Computed values

wurtzite MgTe; HSE12s; mean atomic volume: 33.5 Å³ per atom; vs lab value: volume 32.42 Å³/atom (diffraction)
Ni4PtNb (space group F-43m); r2SCAN-L; mean atomic volume: 12.4 Å³ per atom